DFT results

| Crystal | Space group | System | Functional | Remark | Result | experiment |
|---|---|---|---|---|---|---|
| CS14 | R-3m, #166 | - | rVV10 | - | volume per atom 25.4 Å³/atom | volume 25.30 Å³/atom (diffraction) |
| ordered MgGeSe1.5Te1.5 | Cm, #8 | biaxial ε∥ = +1%, (001) plane | LDA | - | computed bandgap 0.00 eV | - |
| ZrS2 | R-3m, #166 | - | r2SCAN+rVV10 | - | volume per atom 23.4 Å³/atom | - |
| SnReTeS2Se | Cm, #8 | biaxial ε∥ = -1.5%, (010) plane | r²SCAN | - | a-axis lattice constant 12.30 Å; length of lattice vector b 7.093 Å; unit-cell edge length c 8.998 Å; D_calc 6.587 g cm⁻³; average nearest-neighbor distance 2.474 Å; min. S–1NN distance 2.334 Å | - |
| HfIn3Sc3Se8 | R-3m, #166 | - | BEEF-vdW | - | average electron effective mass 0.59 m₀ | - |
| tetragonal MnKF3 | I4/mcm, #140 | +1.5% uniaxial deformation along [001] | PBEsol+U | not the ground state | highest spin moment of any atom 4.671 μ_B | MnKF3 (Pnma): ordered moment 4.8 μB (for Mn, give or take 0.2, at 10 K, by neutron diffraction, on a powder) |
| IrCo4Ti | F-43m, #216 | - | PBEsol | - | volume per atom 11.8 Å³/atom | - |
| MoW2SiC4 | P3m1, #156 | P3m1 chemical order, 20% hetero-pairs | PBEsol | - | electronic DOS in a window of about ±0.4 eV centered on the Fermi energy 0.500 states/eV per atom | - |
| HfOSe | P4/nmm, #129 | biaxial ε∥ = -2.25%, (110) plane | PBEsol | - | strain energy per atom 15.97 meV/atom; direction-averaged in-plane stress σip (positive for tension) -8.197 GPa | - |
| C8H20AsLiO4 | C2/c | at 6 GPa | r2SCAN+D3(BJ) | doubtful: the result may have an error that comes from the set-up or the analysis | highest spin moment of any atom 0.866 μ_B | - |
| RaN2 | C2/c, #15 | biaxial ε∥ = +1.5%, (010) plane | PET-MAD-S 1.6 (machine-learned potential) | - | volume per atom 20.7 Å³/atom | - |
| Na2BaGeSSe3 | Cm, #8 | biaxial ε∥ = +2%, (001) plane | r²SCAN | - | volume per atom 27.6 Å³/atom | - |
| RhHfGe | Pnma, #62 | - | r2SCAN+rVV10 | - | electronic DOS in a window of about ±0.4 eV centered on the Fermi energy 0.582 states/eV per atom | - |
| Rb2SCl4Br2 | I4/mmm | - | r²SCAN | - | formation energy -1.14 eV/atom | - |
| Cd2Au3AsO6 | C2/m, #12 | - | PBEsol | - | volume per atom 14.0 Å³/atom | - |
| Rb4AuI2Cl | Imma | - | r²SCAN | doubtful | average electron effective mass 0.74 m₀ | - |